Within r²SCAN+U, at 300 K with vibrations, MnO2 (Pbca, No. 61) is found to have a volume at 300 K with vibrations by r2SCAN+U of 9.73 Å³ per atom. In experiments on MnO2 (P42/mnm), the volume is 9.26 Å³/atom (diffraction).
Cs2PbMnF6 (Fm-3m, No. 225) was studied in r²SCAN+U, at 300 K with vibrations, where its volume at 300 K with vibrations by r2SCAN+U equals 19.35 Å³ per atom.